Computed values

Formula, Symmetry, System, Theory, Remark, Result, expt.
monoclinic CHN5O3, "Cc, no. 9", -, SevenNet-0+D3(BJ) (machine-learned potential), -, energy of formation -0.02 eV/atom, -
orthorhombic Fe2Co3Ga, "Cmmm, no. 65", -, r²SCAN-L, doubtful: it includes the strain energy of another functional's geometry, energy of formation -0.18 eV/atom, -
orthorhombic Hf2NbSi2Ge, "Cmmm, no. 65", lattice fixed to that of Hf2VSi2Ge, GGA-PBEsol, doubtful, density of states within about 0.2 eV of the Fermi level 0.466 states/eV per atom, -
L12 Fe3Ga, Pm-3m, +2% uniaxial strain along [110], LDA, -, net moment 1.69 μB/atom, -
orthorhombic CCl2F3I, "Cmce, no. 64", -, rev-vdW-DF2, -, mean electron mass 3.20 m_e, -
tetragonal ordered Al0.5Ga0.5Te, "P4/nmm, no. 129", -1% (001) biaxial strain, v2-sregTM, "doubtful: the k-mesh, or the interpolation on it, may be too coarse", density of states within about 0.2 eV of the Fermi level 0.443 states/eV per atom, -
hexagonal Hf6NiAs2, "P-62m, no. 189", -, GGA-PBEsol, -, theoretical band gap 0.00 eV, -
orthorhombic NaAg3ZrSe2S2, "Cmm2, no. 35", -, vdW-DF-cx, -, volume 26.2 Å³/atom, -
monoclinic Cr3Al4Ga4, "Cm, no. 8", -, PET-OMat-S (machine-learned potential), -, volume 14.2 Å³/atom, -
hexagonal CoSn8, "P-62m, no. 189", -, AM05, -, energy of formation -0.04 eV/atom, -
hexagonal Sc3SnN2, "P63/mmc, no. 194", -, HISS, -, volume 14.8 Å³/atom, -
B2 CoFe, Pm-3m, -0.8% uniaxial strain along [001], GGA-PBEsol, -, volume 10.9 Å³/atom, unstrained CoFe (Pm-3m): volume = 11.66 Å³/atom (diffraction)
tetragonal V3Ta2Al, "P4/mmm, no. 123", lattice fixed to that of V3W2Al, HSE, -, theoretical band gap 0.00 eV, -
trigonal Rh2Mg3, "P-3m1, no. 164", lattice fixed to that of Rh2In3, HSE12s, -, density of states within about 0.2 eV of the Fermi level 0.264 states/eV per atom, -
trigonal MgCd2Zn3S6, "P3m1, no. 156", +1% (11-20) biaxial strain, HSE, -, theoretical band gap 2.48 eV, -
Ir7Hg, Fm-3m, -1% biaxial strain in the (111) plane, r²SCAN, -, volume 14.7 Å³/atom, -
GaBiO4, Cmmm, -, AM05, doubtful: it includes the strain energy of another functional's geometry, energy of formation -1.14 eV/atom, -
Li2HgSiSe4, I-42m, -, WC, -, lowest optical phonon at the zone centre (negative if imaginary) 31.37 cm⁻¹, -
tetragonal CaIr2Pb7, "I4/mmm, no. 139", lattice fixed to that of CaIr2In7, optB88-vdW, -, density of states within about 0.2 eV of the Fermi level 0.439 states/eV per atom, -
tetragonal ordered Ba0.375Sr0.625TiO3, "P4/mmm, no. 123", +1.5% (110) biaxial strain, r²SCAN, -, strain normal to the (110) plane -0.780 %, -
hexagonal lithium nitride, "P6/mmm, no. 191", -2% (0001) biaxial strain, GGA-PBEsol, -, "energy relative to the unstrained cell 4.518 meV/atom; mean in-plane stress, positive in tension -3.503 GPa", -
rhombohedral Na3ScCl6, "R3, no. 146", lattice fixed to that of Na3LuCl6, HSE, doubtful, mean electron mass 5.81 m_e, -
BC8 silicon, -, +1.5% axial strain in the [110] direction, GFN1-xTB (tight binding), -, "energy relative to the unstrained cell 1.440 meV/atom; uniaxial stress, positive in tension 1.514 GPa", -
tetragonal Ag2FeCuP2O8, "P-4, no. 81", "+3% [001] uniaxial strain, lateral dimensions fixed", optPBE-vdW, -, largest spin moment on one atom 3.700 μB, -
β-beryllium oxide, -, "(001) biaxial strain, ε_∥ = +1%, ε_⊥ = 0", PET-OMAD-S+D3(BJ) (machine-learned potential), without LO-TO splitting, top optical phonon 966 cm-1, "unstrained BeO (bromellite, P63mc): highest zone-centre phonon = 1097 cm⁻¹ (Raman)"
tetragonal RbAgHgSe2, "I-4m2, no. 119", -, HSE, -, energy of formation -0.60 eV/atom, -
tetragonal Cs2MgGeS4, "I-42m, no. 121", -, BLYP+D3, -, elastic constant C13 4.14 GPa; elastic constant C33 86.48 GPa; elastic constant C44 2.75 GPa; Poisson's ratio (Hill average) 0.330; longitudinal speed of sound in a polycrystal 3.126 km/s; transverse speed of sound in a polycrystal 1.575 km/s, -
Ir3CuAl4, Pmmm, -, r²SCAN, -, volume 13.4 Å³/atom, -
rhombohedral ordered In0.2Ga0.8P0.2As0.8, "R3m, no. 160", under 6 GPa pressure, HSE, -, volume 21.9 Å³/atom, -
Ti2Ge, I4/mcm, -, PBEsol+DMFT, -, largest lasting moment of a d shell in the paramagnet 0.108 μB; largest instantaneous moment of a d shell 1.651 μB; mass enhancement of the quasiparticles 1.183, -
GeSc4Se7, P-3m1, -, vdW-DF-C09, -, theoretical smallest direct gap 1.484 eV, -
cubic Zr6PtSn, "Pm-3, no. 200", -, PET-OMAD-S (machine-learned potential), -, bulk modulus 114 GPa, -